* trigonal MoRuIrO6 (P3m1, No. 156), +1% equibiaxial strain in (0001), other strain components zero: r2SCAN meta-GGA net spin moment 0.2 μB/atom
* monoclinic RbKAuBi (P21/m, No. 11): r2SCAN meta-GGA (remark: doubtful) static εr 13
* cubic AlLa (Pm-3m, No. 221), fixed MgLa cell: DFT-LDA electronic DOS in a window of about ±0.2 eV centered on the Fermi energy 0.441 states/eV per atom, mean Fermi speed 4.363 10⁵ m/s
* AlCu (P6/mmm): SevenNet-0 (machine-learned potential) volume per atom 15 Å³ per atom; vs experiment: AlCu (C2/m): volume 14.03 Å³/atom (diffraction)
* monoclinic Nb2Ta (C2/m, No. 12), ε = +1.5% along [100], all other strain components zero: MS1 electronic DOS in a window of about ±0.2 eV centered on the Fermi energy 1.440 states/eV per atom, mean Fermi speed 4.696 10⁵ m/s, energy relative to the unstrained structure 2.719 meV per atom, applied uniaxial stress (σ > 0 for tension) 3.603 GPa
* trigonal TlMgBiBr6 (P312, No. 149): r2SCAN meta-GGA E_f -1.3 eV per atom
* cubic Zr4Rh4BiSb3 (P-43m, No. 215): HSE06 hybrid DFT (remark: doubtful: it includes the strain energy of another functional's geometry) mixing energy relative to ZrRhSb and ZrRhBi in the F-43m structure 1.701 meV per atom
* trigonal ordered HgS0.875Se0.125 (P3m1, No. 156): PET-MAD-S 1.6 (machine-learned potential) min. optical phonon freq. at Γ (imag. as negative) 12.19 cm^-1